DFT results

Task: estimate the HSE result for Br3MgPZn2 in Pm.
Answer: calculated smallest direct gap 2.812 eV

Task: estimate the r²SCAN result for SrMg2N2 in P-3m1 (-1% biaxial strain in the (0001) plane).
Answer: lattice constant a 3.574 Å, lattice constant c 6.382 Å, density 3.863 g/cm³, mean distance to the nearest neighbour 2.258 Å, shortest distance from N to its first shell of neighbours 2.139 Å and longest distance from N to its first shell of neighbours 2.232 Å
In experiments on unstrained SrMg2N2 (P-3m1), a = 3.622, c = 6.359 Å.

Q: What does r²SCAN give for Ca2La4Pd3Pt3 in I4/mmm?
A: The volume is 23.5 Å³/atom.

Task: estimate the GGA-PBEsol result for In4N3Sb in P3m1 (with the lattice vectors of In4N3As).
Answer: density of states within about 0.2 eV of the Fermi level 0.259 states/eV per atom